When neodymium diselenide (NdSe2) (#129) is calculated with DFT (r2SCAN), the states at the Fermi level per eV per atom of its element (Nd 5d) is 0.048 and the states at the Fermi level per eV per atom of its element (Se 4p) is 0.18.
We ran DFT (r2SCAN) on VMoCo6 (#187) and found that its reflectance (450 nm) is 71 %, its reflectance (550 nm) is 71 %, its reflectance (633 nm) is 70 % and its reflectance (650 nm) is 70 %.
We ran r²SCAN+U on K4ScNp3O12 (C2/m) and found that its nearest neighbours (Np–O) is 2.01 Å, its nearest neighbours (Sc–O) is 2.16 Å and its nearest neighbours (K–O) is 2.95 Å.
When Sc4Mg5Hf (#123) is calculated with DFT (r2SCAN), the volume is 22.8 Å³/atom.
When ordered Fe3Ga0.5Al0.5 (#123) is calculated with DFT (r2SCAN), the field gradient Vzz (Ga) is 0.47 ×10²¹ V/m², the field gradient's asymmetry (Ga) is 0.00, the quadrupole coupling size (Ga) is 1.95 MHz, the highest NQR line (Ga) is 0.976 MHz and the field gradient Vzz (Al) is 0.04 ×10²¹ V/m².
When La3Mg2Pd2Si4 (#71) is calculated with DFT (r2SCAN), the mean Bader basin volume (La) is 22.6 Å³, the mean Bader basin volume (Mg) is 6.9 Å³, the mean Bader basin volume (Pd) is 23.9 Å³ and the mean Bader basin volume (Si) is 28.4 Å³.
When VRuRh (#156) is calculated with DFT (r2SCAN), the magnetic moment is 0.02 μB/atom.
When silver hexafluoroaluminate (Ag3AlF6) (#14) is calculated with DFT (r2SCAN), the volume is 13.2 Å³/atom.
We ran r²SCAN+U on ZnFeF5 (#2) and found that its largest spin moment within a sphere is 4.08 μB and its best other order less best altermagnet is -0.9 meV per magnetic atom.
When In2HfI2Cl4 (#12) is calculated with r²SCAN+rVV10, the electron effective mass is 0.89 m_e.
As measured, K3ScMo3O12 (Pca21) has a volume of 18.18 Å³/atom (diffraction). We ran DFT (r2SCAN) on K3ScMo3O12 (#29) and found that its volume is 18.3 Å³/atom.
When La3Cu2Ag (#123) is calculated with DFT (r2SCAN), the electrons per atom (filled shells, La 5d) is 2.3, the band centre from the Fermi level (filled shells, La 5d) is -1.79 eV, the electrons per atom (filled shells, La 4f) is 0.2, the band centre from the Fermi level (filled shells, La 4f) is -1.38 eV, the electrons per atom (filled shells, Cu 3d) is 9.7 and the band centre from the Fermi level (filled shells, Cu 3d) is -3.02 eV.
When AgAu6Sn8 (#148) is calculated with DFT (r2SCAN), the formation energy is -0.03 eV/atom.
We ran r²SCAN+rVV10 on RbCu2AuS2 (#12) and found that its electron density of states mass is 0.51 m_e, its effective density of conduction states at 300 K is 9.2e+18 per cm³, its distance to the next conduction band is 0.97 eV, its hole mass is 0.65 m_e, its hole density of states mass is 0.71 m_e and its effective density of valence states at 300 K is 1.5e+19 per cm³.
When ordered Ta0.5Nb0.5Co (#11) is calculated with DFT (r2SCAN), the nearest neighbours (Ta–Co) is 2.55 Å and the nearest neighbours (Nb–Co) is 2.56 Å.
When Zr3Co2CuAl3 (#189) is calculated with DFT (r2SCAN), the electrons per atom (filled shells, Al 3p) is 2.5 and the band centre from the Fermi level (filled shells, Al 3p) is -2.94 eV.
When Rb3Ho2YS6 (#12) is calculated with r²SCAN+rVV10, the field gradient Vzz (Y) is 2.25 ×10²¹ V/m² and the field gradient's asymmetry (Y) is 0.00.
We ran DFT (r2SCAN) on RaBeH4 (#40) and found that its formation energy is -0.42 eV/atom.
When Co4AlGe3 (#146) is calculated with DFT (r2SCAN), the mean Bader charge (Co) is -0.44 e, the mean Bader charge (Al) is 1.95 e and the mean Bader charge (Ge) is -0.06 e.
When Na3YPa2Te6 (#12) is calculated with r²SCAN+rVV10, the mean Bader charge (Na) is 0.85 e, the mean Bader charge (Y) is 1.79 e, the mean Bader charge (Pa) is 1.74 e and the mean Bader charge (Te) is -1.30 e.
We ran DFT (r2SCAN) on EuBN2 (#167) and found that its electrons per atom (filled shells, Eu 5d) is 1.2, its band centre from the Fermi level (filled shells, Eu 5d) is -2.76 eV, its electrons per atom (filled shells, Eu 4f) is 6.4, its band centre from the Fermi level (filled shells, Eu 4f) is -0.79 eV, its electrons per atom (filled shells, B 2p) is 1.3 and its band centre from the Fermi level (filled shells, B 2p) is -4.37 eV.
We ran DFT (r2SCAN) on Ti3NbSn2 (#65) and found that its states at Fermi level with spin-orbit coupling is 0.60 per eV per atom.
We ran r²SCAN+rVV10 on SrCaRhGa (#160) and found that its field gradient Vzz (Sr) is -2.05 ×10²¹ V/m², its field gradient's asymmetry (Sr) is 0.00, its quadrupole coupling size (Sr) is 15.2 MHz, its highest NQR line (Sr) is 2.53 MHz, its field gradient Vzz (Ca) is 0.01 ×10²¹ V/m² and its field gradient Vzz (Rh) is 3.41 ×10²¹ V/m².
When Nb3W2Mo (#65) is calculated with DFT (r2SCAN), the plasma frequency is 7.51 eV, the rms Fermi velocity is 8.32 ×10⁵ m/s, the resistivity times mean free path is 7.65 ×10⁻¹⁶ Ω m², the lowest plasma frequency is 7.29 eV, the highest plasma frequency is 7.89 eV and the resistivity times mean free path along best axis is 6.97 ×10⁻¹⁶ Ω m².